Calculated properties

Within MS0, rhombohedral KNbO₃ [R3m, No. 160] (+0.8% biaxial strain parallel to (112̄0)) is found to have a V/N of 13.4 Å^3/atom. As measured, unstrained KNbO3 (P4mm) has a volume of 12.98 Å³/atom (diffraction). CsC₂O₂ [C2/m, No. 12] was studied in r2SCAN, where its V/N equals 18.9 Å^3/atom.